Calculated properties

We ran PET-OMAD-S (machine-learned potential) on ScAg2Mg (space group Fm-3m) (-1.2% biaxial strain in the (110) plane) and found that its cell volume per atom is 18 Å3/atom. We ran PET-OMAD-S (machine-learned potential) on TaMoC2 (space group P-6m2) (at 3 GPa) and found that its cell volume per atom is 10 Å3/atom. We ran PBE on Sc2GaN3 (space group I4/mmm) and found that its cell volume per atom is 11 Å3/atom. We ran LAK on Ca2ZrSnO6 (space group Amm2) and found that its conduction-band effective mass is 0.48 m_0. We ran PBEsol on CrMoB2 (space group I-4m2) and found that its density ρ is 7.640 g/cm3, its mean distance to the closest neighbouring atom is 2.017 Å, its unit cell dimension a is 3.010 Å, its lattice constant c is 16.27 Å and its Cr-site bond length averaged over the 7 nearest neighbours is 2.194 Å. When TaVO4 (space group Cmmm) (lattice fixed to that of TaWO4) is calculated with PBE, the DOS within ~0.2 eV of EF is 0.525 states/eV per atom and the spin polarisation near the Fermi level is 77.98 %. When MoMnCo21B6 (space group F-43m) is calculated with PBE, the highest spin magnetic moment among all atomic sites is 2.820 μB. When silicon (space group Pm-3m) (at a pressure of 10 GPa) is calculated with PBE, the unit cell dimension a is 2.465 Å, the density ρ is 3.113 g/cm3 and the mean distance to the closest neighbouring atom is 2.465 Å. Experiment gives Si (diamond cubic, Fd-3m) at ambient pressure a density of 2329 kg/m³ (298 K). When HfNb4C2N3 (space group R3m) (at a pressure of 8 GPa) is calculated with PBEsol, the cell volume per atom is 11 Å3/atom. We ran PBE+U on CuCoCrF6 (space group P4_2nm) and found that its net magnetization is 0.0 μ_B/atom. We ran SevenNet-l3i5 (machine-learned potential) on Yb3SnO (space group Pm-3m) and found that its B0 is 67 GPa. We ran HSE06@PBE on ordered Ge0.5Sn2.5N4 (space group I-4) and found that its calculated electronic band gap is 0.8 eV. We ran PBEsol on AgCrS2 (space group R3m) (+1% biaxial strain in the (0001) plane) and found that its highest spin magnetic moment among all atomic sites is 2.619 μB, its elastic strain energy is 1.312 meV atom⁻¹ and its direction-averaged in-plane stress σip (positive for tension) is 1.196 GPa. Experimentally, unstrained AgCrS2 (R3m) has an ordered moment of 2.66 μB (for Cr, 1.5 K, neutron powder diffraction). We ran PBEsol on LiZnNbO4 (space group P4122) (+0.8% uniaxial strain along [001]) and found that its conduction-band effective mass is 0.87 m_0. When zinc blende indium phosphide is calculated with PBE+D3(BJ), the Voigt–Reuss–Hill shear modulus is 31.79 GPa, the modulus of elasticity (Hill average) is 82.24 GPa, the single-crystal elastic constant C11 is 93.41 GPa, the single-crystal elastic constant C12 is 52.93 GPa and the single-crystal elastic constant C44 is 43.02 GPa. Experimentally, InP (F-43m) has a shear modulus of 34 GPa, a Young's modulus of 92 GPa (zincblende, single crystal, 300 K, any direction within (111) plane, derived from measured elastic constants, ultrasound velocity), a C11 of 102.2 GPa (zinc blende, 300 K), a C12 of 58 GPa (zincblende) and a C44 of 45.6 GPa (298 K). We ran PBE+D3(BJ) on Cu2CdSnO4 (space group C2/m) ((001) in-plane biaxial strain of +1%) and found that its cell volume per atom is 15 Å3/atom. We ran r2SCAN on cubic lanthanum aluminate (space group Pm-3m) (+3.38% [001]/[110] shear strain) and found that its harmonic mean of the directional hole effective masses is 0.951 m_0. When In2Al2N3Sb (space group P3m1) (at a pressure of 1 GPa) is calculated with r²SCAN+D3(BJ), the volumetric strain is -1.305 %. When SrPbHfTiO6 (space group Pm) (at a pressure of 6 GPa) is calculated with r2SCAN (remark: doubtful), the conduction-band effective mass is 1.46 m_0. We ran rev-vdW-DF2 on ScBN2 (space group Cm) (at a pressure of 12 GPa) and found that its cell volume per atom is 9 Å3/atom. When ordered NiS0.5Se0.5 (space group R-3m) is calculated with MACE-MPA-0 (machine-learned potential), the cell volume per atom is 14 Å3/atom. We ran PET-MAD-S 1.6 (machine-learned potential) on Cs2AuF4 (space group I4/mmm) and found that its minimum optical phonon frequency ω_min at the Γ point (imaginary modes negative) is 51.02 cm⁻¹. We ran PBEsol on MgTaO3 (space group Pm-3m) and found that its DOS within ~0.2 eV of EF is 0.293 states/eV per atom. We ran PBEsol on SnGeS4 (space group P-421m) and found that its calculated electronic band gap is 0.0 eV. When TaMoS4 (space group P-6m2) (+1% biaxial strain in the (0001) plane, other dimensions held) is calculated with PBE+D3(BJ), the calculated electronic band gap is 0.0 eV. When Ge4ScBi3Te10 (space group Pm) is calculated with PET-MAD-S 1.6 (machine-learned potential), the cell volume per atom is 33 Å3/atom. We ran LDA on InGa3Al2N6 (space group R3) ((0001) in-plane biaxial strain of -3%) and found that its harmonic mean of the directional hole effective masses is 0.534 m_0. We ran PBEsol on ordered LiMnP0.5As0.5 (space group P4mm) and found that its net magnetization is 0.0 μ_B/atom. When BeZn2S2Se (space group Imm2) is calculated with PET-MAD-S 1.6 (machine-learned potential), the Voigt–Reuss–Hill shear modulus is 41.90 GPa, the modulus of elasticity (Hill average) is 106.0 GPa, the Poisson's ratio (Voigt–Reuss–Hill average) is 0.264, the longitudinal wave velocity of the polycrystalline aggregate is 5.587 km/s, the vt (polycrystal) is 3.162 km/s and the Debye temperature ΘD from the average sound velocity is 394.6 K. We ran LDA on potassium bifluoride (space group I4/mcm) ((110) in-plane biaxial strain of +2.4%) and found that its unit cell dimension a is 5.488 Å, its lattice constant c is 6.663 Å, its density ρ is 2.587 g/cm3, its mean distance to the closest neighbouring atom is 1.524 Å, its distance from potassium to the closest atom in its first coordination shell is 2.661 Å and its d_max from K to its first coordination shell is 2.695 Å. Experiment gives unstrained KHF2 (F5_2 type, I4/mcm) a = 5.68, c = 6.82 Å. Experiment gives unstrained KHF2 (α, I4/mcm) a density of 2.37 g/cm³ (relative density). When an atomically thin sheet of ordered In0.5Ga0.5Te is calculated with PBE (remark: doubtful), the electron affinity χ is 4.2 eV. We ran PBEsol on ordered In0.5Ga0.5As (space group P3m1) ((0001) in-plane biaxial strain of +1.6%) and found that its elastic strain energy is 5.095 meV atom⁻¹ and its direction-averaged in-plane stress σip (positive for tension) is 1.937 GPa.